First-principles data

Compound; Space group; System; Method; Remark; Result; observed
zinc-blende boron phosphide; F-43m, #216; germanium substituting for phosphorus, 1 in 27; GGA-PBE; -; ΔE_sub 2.27 eV; -
NbTi₃C₂; Imm2, #44; -; WC; -; electronic DOS in a window of about ±0.4 eV centered on the Fermi energy 0.620 states/eV per atom; -
gallium arsenide (110); -; 16.1 Å film; rev-vdW-DF2; doubtful: it includes the strain energy of another functional's geometry; surface energy 0.74 J m⁻²; surface energy = 0.76 J/m² (single crystal, (110) face, double cantilever beam)
Co₂FeB; Pnma, #62; manganese substituting for iron, 25% Mn; WC; -; "electronic DOS in a window of about ±0.4 eV centered on the Fermi energy 0.942 states/eV per atom; spin polarization near the Fermi level -40.93 %; total spin magnetic moment of the cell 18.12 μ_B; largest on-site spin moment 2.578 μ_B"; -
ordered TlBr₀.₂₅Cl₀.₇₅; Pm-3m, #221; -; GGA-PBEsol; -; "mass per unit volume 6.402 g cm⁻³; mean nearest-neighbour distance 3.193 Å; length of lattice vector a 6.386 Å; mean Br–neighbor distance (6 nearest neighbors) 3.193 Å; mean Cl–neighbor distance (6 nearest neighbors) 3.193 Å"; -
LiNa₂SbO₄; P-6m2, #187; neutral oxygen monovacancy (next to 1 Sb), under -1% of biaxial strain in the (0001) plane (on the ordered crystal's own axes), 32-atom cell, from the pure elements; SevenNet-0 (machine-learned potential); -; E_f 1.06 eV; -
indium antimonide; -; -; r²SCAN; -; cell volume per atom 35.2 A^3/atom; volume = 34.12 Å³/atom (diffraction)
Be12Ta; C2/m; neutral Be vacancy (12-fold site), 26-atom cell; revPBE; -; electronic DOS in a window of about ±0.4 eV centered on the Fermi energy 0.186 states/eV per atom; -